| crystal | symmetry | case | observed | theory | remark | result |
|---|---|---|---|---|---|---|
| AuGaSTe | No. 24 | - | - | r2SCAN+D3(BJ)-ATM | doubtful: the gap is so narrow that the bands may be crossed or inverted | calculated direct gap Eg,dir 0.049 eV |
| TaB | Cmcm | +4.5% shear strain between [100] and [010] | - | revTPSS | - | average DOS within approximately ±0.2 eV of the Fermi level 0.207 states/eV per atom; ⟨vF⟩ 6.638 10⁵ m/s |
| Ca2Y4Pt5Au | No. 139 | - | - | GGA-PBEsol | - | mean atomic volume 20.9 Å³ per atom |
| Sn4Ge7C | No. 156 | - | - | HSE06 hybrid DFT | - | average DOS within approximately ±0.4 eV of the Fermi level 0.143 states/eV per atom |
| NbBSe | No. 166 | - | - | PBEsol+DMFT | - | largest long-lived d-shell local moment in the paramagnetic state 0.038 μB; largest instantaneous d-shell magnetic moment 1.681 μB; m*/m_band 1.057 |
| In2Ga2AsSb3 | Pmm2 | - | - | GGA-PBEsol | - | mean atomic volume 29.9 Å³ per atom |
| MgIrZn2 | No. 119 | - | - | r2SCAN meta-GGA | - | product of resistivity and electron mean free path in the ab plane 12.28 10⁻¹⁶ Ω m²; out-of-plane (c-axis) ρλ product 11.12 10⁻¹⁶ Ω m² |
| D022 VAl3 | - | - | - | r2SCAN meta-GGA | - | mean atomic volume 14.4 Å³ per atom |
| Li3UO4 | No. 139 | +2% strain applied along the [100] axis | - | OFR2 | - | largest atomic spin magnetic moment 1.050 μB; E_strain 2.272 meV/atom; uniaxial stress (+ tensile, − compressive) 4.164 GPa |
| In4Ga2N5As | No. 156 | - | - | r2SCAN meta-GGA | - | average DOS within approximately ±0.4 eV of the Fermi level 0.110 states/eV per atom |
| InAl2P3 | No. 71 | - | - | r2SCAN meta-GGA | - | calculated band gap 0.00 eV |
| KTaO3 | Pm-3m | +0.5% uniaxial strain along [110] | unstrained KTaO3 (Pm-3m): band gap = 3.6 eV (powder, diffuse reflectance absorption spectroscopy) | GGA-PBEsol | - | calculated band gap 2.07 eV |